Calculated properties

CuAlP2S6 [R3] by r²SCAN+rVV10 -> bulk elastic modulus 37 GPa
Zr4Sb3 [I-43d] by DFT (r2SCAN) -> bulk elastic modulus 111 GPa
arsenopyrite iron arsenide sulfide by r²SCAN+rVV10 -> bulk elastic modulus 158 GPa [experiment: bulk modulus 123 GPa (powder, synchrotron X-ray diffraction in a diamond anvil cell to 28.2 GPa)]
RbLi6TaO6 [R-3m] by DFT (r2SCAN) -> bulk elastic modulus 102 GPa
Sc3BO6 [Pnma] by DFT (r2SCAN) -> bulk elastic modulus 177 GPa
MgCd4S5 [P3m1] by DFT (r2SCAN) -> bulk elastic modulus 60 GPa
CaSc2Te4 [C2/m] by r²SCAN+rVV10 -> bulk elastic modulus 39 GPa
TiRh5 [P4/mmm] by DFT (r2SCAN) -> bulk elastic modulus 261 GPa